First-principles data

[PET-OMat-S (machine-learned potential)] Ag₂ZnC₄N₄S₄ [C2/c, #15], under uniaxial strain of -1.5% in the [100] direction: energy difference ΔE with respect to the unstrained lattice = 0.332 meV/atom, uniaxial stress (tension positive) = -0.303 GPa
[GFN1-xTB (tight binding)] Mo₄S₅Se₃ [Cm, #8], ε_biax = -1.2% in the (100) plane (remark: doubtful: it relaxed to a cell whose proportions differ from the given one's by over 8%): electron effective mass m* = 0.97 m0
[LAK] ZrCd₂ [Fd-3m, #227]: calculated VBM–CBM gap = 0.0 eV
[r2SCAN] W₃ReO₁₂ [Cm, #8], pressurized to 5 GPa (remark: doubtful): c-axis length = 3.787 angstrom, average nearest-neighbor distance = 1.822 angstrom
[PBE+U] RbMnAlF₆ [Imma, #74]: volume = 15 Å^3/atom
[PBEsol] InBNSb [R3m, #160], under uniaxial strain of +0.75% in the [11-20] direction: volume = 17 Å^3/atom
[r2SCAN] NiIBr, 2D sheet, biaxially strained in plane by +2%: net magnetization = 0.7 μ_B/atom
[PBE+D3(BJ)] WMoS₃Se [Cm, #8]: hole eff. mass (directional harmonic avg.) = 0.752 m0
[PBEsol] HgGaAlO₄ [R3m, #160], shear strain of +1.5% between the [11-20] and [0001] directions (remark: doubtful: the cells may differ in a second way, such as a distortion that only some of them made, so their differences needn't come from the stated change): average nearest-neighbor distance = 1.953 angstrom, minimum first-shell distance around Al = 1.969 angstrom, maximum distance from Al to its first-shell neighbors = 2.079 angstrom
[revPBE] hexagonal close-packed Ni: net magnetization = 0.7 μ_B/atom [measured: Ni (Fm-3m): saturation moment per atom 0.6 μB (bulk)]
[optB88-vdW] Pb₂HfNbO₆ [I4mm, #107], pressurized to 5 GPa (remark: doubtful): DOS near EF (about ±0.2 eV) = 0.418 states/eV per atom
[SCAN] O3-NaCrO₂ [R-3m, #166], pressurized to 5 GPa: calculated VBM–CBM gap = 2.6 eV
[PBEsol] HfWN₂ [P-6m2, #187], under uniaxial strain of +2.4% in the [0001] direction: volume = 11 Å^3/atom
[PBEsol] C [Fd-3m, #227]: B0 = 451 GPa [measured: bulk modulus 442 GPa (diamond, ultrasonic measurement)]
[PET-MAD-S 1.6 (machine-learned potential)] InGaAl4N6 [Cm]: volume = 11 Å^3/atom
[PBE] ZrSi₃O₈ [P2/m, #10]: mean Zr-site bond distance (CN = 6) = 2.066 angstrom
[r2SCAN] ScAlNb2O8 [C222], +3.6% biaxial strain in the (010) plane, other dimensions held (remark: doubtful): electron effective mass m* = 0.56 m0
[AM05] LaHg₂ [P6/mmm, #191], ε_biax = -2% in the (0001) plane: DOS near EF (about ±0.2 eV) = 0.835 states/eV per atom, mean carrier speed at the Fermi energy = 4.557 10⁵ m/s, direction-averaged in-plane stress σip (positive for tension) = -4.431 GPa
[PET-OMat-S (machine-learned potential)] MnMoO4 [Cmmm], +0.5% biaxial strain in the (010) plane: volume = 12 Å^3/atom [measured: unstrained MnMoO4 (C2/m): volume 14.23 Å³/atom (diffraction)]
[rigid-ion Morse (force field)] BaSrTi₂O₆ [Fm-3m, #225], under uniaxial strain of -3% in the [111] direction: volume = 12 Å^3/atom
[PBEsol] Zn3SeTe2 [P3m1]: electron effective mass m* = 0.09 m0
[SevenNet-l3i5 (machine-learned potential)] InPb₂BiO₆ [Fm-3m, #225]: volume = 15 Å^3/atom
[rev-vdW-DF2] Ga₂B₂N₃P [Pmm2, #25] (remark: doubtful): cell length b = 6.676 angstrom
[HSE06] MgI₂, 2D sheet: calculated Eg^dir = 5.128 eV
[LDA] CdBe₅Se₆ [P3m1, #156]: calculated Eg^dir = 1.342 eV
[LDA] LiLaVAs₂ [Pmmm, #47], magnetic ordering: ferromagnetic: DOS near EF (about ±0.4 eV) = 0.692 states/eV per atom, spin polarization near EF = 16.21 %, maximum local spin moment = 1.424 Bohr magnetons
[rev-vdW-DF2] Janus SnSSe: volume = 25 Å^3/atom
[PBE] InBiS₂ [P3m1, #156], pressurized to 6 GPa: DOS near EF (about ±0.2 eV) = 0.238 states/eV per atom, mean carrier speed at the Fermi energy = 7.000 10⁵ m/s
[revTPSS] InGa₃Al₂P₆ [Cm, #8] (remark: doubtful: it includes the strain energy of another functional's geometry): formation energy from the elements = -0.4 eV/atom
[PBEsol] ReMn2Si [Fm-3m]: mean carrier speed at the Fermi energy = 2.776 10⁵ m/s, GH = 115.8 GPa, Young's modulus E in the Hill approximation = 308.8 GPa, elastic stiffness constant C11 = 440.2 GPa, elastic stiffness constant C12 = 244.2 GPa, elastic stiffness constant C44 = 129.4 GPa
[PBE] TiAlC2 [P4/mmm]: volume = 10 Å^3/atom
[PBEsol] tetragonal LiH₂N, pressurized to 2 GPa: low-frequency dielectric constant = 6